Simulation summary

Q: What does r²SCAN give for HfNiAl intermetallic in Imma, orthorhombic?
A: The volume is 15.1 Å³/atom.

Task: estimate the r²SCAN result for NaMg4Ta9Zn2B24 in P6/mmm.
Answer: volume 11.7 Å³/atom

Q: What does r2SCAN+rVV10 give for Ni6P2S in P-62m, hexagonal?
A: The volume is 10.9 Å³/atom.

Q: What does r²SCAN give for GeAs in C2/m?
A: The volume is 26.7 Å³/atom.

Q: What does r2SCAN+U give for Au2TiWO6 in C2?
A: The volume is 14.8 Å³/atom.

Q: What does r²SCAN give for NaBa3SiS3 in Pban?
A: The volume is 31.4 Å³/atom.

In the lab, CsGdZnSe3 (Cmcm) shows a volume of 30.14 Å³/atom (153 K, diffraction).
Q: What does r2SCAN+rVV10 give for cesium gadolinium zinc selenide (CsGdZnSe3) in Cmcm, orthorhombic?
A: The volume is 30.1 Å³/atom.

Q: What does r²SCAN give for PdAg4Au7 in P3m1?
A: The volume is 17.2 Å³/atom.